Calculated properties

* PtIrNiMn [Pmmm, no. 47], with the lattice vectors of VNiIrPt: r2SCAN+rVV10 magnetic moment 1.1 μ_B/atom
* Cr2Ge2STe3 [R3m]: r²SCAN magnetic moment 1.0 μ_B/atom
* FeC$_2$N$_2$S$_2$ [C2/m, no. 12], uniaxial strain ∥ [100]: -1.5%: HSE (remark: not the ground state) magnetic moment 0.6 μ_B/atom
* NiVCaAs$_2$ [I$\bar{4}$m2, no. 119]: GGA-PBEsol magnetic moment 0.2 μ_B/atom
* Mn$_3$CoB$_2$ [Fmm2, no. 42]: HSE magnetic moment 2.0 μ_B/atom
* L21 InPd$_2$Mn, biaxially strained by -0.75% in the (001) plane: LDA magnetic moment 1.0 μ_B/atom
* RbCrS2 [R3m]: revTPSS magnetic moment 0.8 μ_B/atom
* CoMg$_2$Sr$_3$O$_6$ [C2, no. 5]: HSE magnetic moment 0.2 μ_B/atom
* MnSrBaTeO$_6$ [F$\bar{4}$3m, no. 216]: HSE12s (remark: not the ground state) magnetic moment 0.5 μ_B/atom
* PtV [Pm$\bar{3}$m, no. 221]: OFR2 magnetic moment 1.1 μ_B/atom
* SnGeMnTe$_4$ [Cm, no. 8]: rVV10 magnetic moment 0.5 μ_B/atom
* Rh$_2$MnSc [P4/mmm, no. 123]: HSE12s magnetic moment 1.2 μ_B/atom
* Al$_3$MnTiZrHf [P3m1, no. 156]: SCAN (remark: doubtful) magnetic moment 0.3 μ_B/atom
* RuLaBa$_2$O$_6$ [P$\bar{1}$, no. 2], at 16 GPa: HSE (remark: not the ground state) magnetic moment 0.3 μ_B/atom
* NiRe2O8 [P-3m1], +2% biaxial strain in the (0001) plane: rVV10 magnetic moment 0.2 μ_B/atom
* VZr$_2$HfN$_4$ [Pmmm, no. 47], with the lattice vectors of HfZr$_2$NbN$_4$: r²SCAN magnetic moment 0.3 μ_B/atom
* Ni$_3$Ag$_2$CuO$_6$ [C2/m, no. 12]: OFR2 magnetic moment 0.2 μ_B/atom
* CsLiMnTe2 [I-4m2], +0.8% biaxial strain in the (001) plane: GGA-PBEsol (remark: not the ground state) magnetic moment 1.0 μ_B/atom
* Pt$_3$Fe$_2$Mn [P2/m, no. 10]: LDA (remark: not the ground state) magnetic moment 1.7 μ_B/atom
* Ga$_4$NiCo$_3$Ge$_4$ [I$\bar{4}$2m, no. 121]: HSE (remark: not the ground state) magnetic moment 0.3 μ_B/atom
* CrAu3 [Pm-3m]: WC (remark: not the ground state) magnetic moment 0.0 μ_B/atom
* full-Heusler Fe$_2$MnSi, +1.5% [001] uniaxial strain, lateral dimensions fixed: LDA magnetic moment 0.7 μ_B/atom [measured: unstrained Fe2MnSi (Fm-3m): saturation moment per atom 0.65 μB (magnetization)]
* Ni$_3$Pt$_5$Ir [P31m, no. 157]: PBEsol+SOC magnetic moment 0.4 μ_B/atom
* GeCu$_2$O$_4$ [Fddd, no. 70]: HISS magnetic moment 0.0 μ_B/atom
* Mn$_3$Hg$_3$Se$_4$Te$_2$ [P3m1, no. 156]: HLE17 (remark: not the ground state) magnetic moment 1.2 μ_B/atom
* CsOsF6 [R-3], -3% uniaxial strain along [1-100]: r²SCAN magnetic moment 0.4 μ_B/atom
* PdNi2Al [P4/mmm], at 2.5 GPa: HSE12 (remark: doubtful: the cell isn't fully relaxed) magnetic moment 0.2 μ_B/atom
* ZnPt$_2$ScPr [F222, no. 22]: PBEsol+SOC magnetic moment 0.5 μ_B/atom
* Cu$_5$Co [C2/m, no. 12]: optB88-vdW magnetic moment 0.2 μ_B/atom
* Ni$_5$Fe [Cmmm, no. 65], with the lattice vectors of PdNi$_5$: vdW-DF-C09 magnetic moment 1.0 μ_B/atom
* CrSnO2 [P63/mmc], +1.5% biaxial strain in the (11-20) plane: optB88-vdW+U magnetic moment 0.7 μ_B/atom
* RhO$_2$F$_6$ [P$\bar{1}$, no. 2]: rVV10 magnetic moment 0.1 μ_B/atom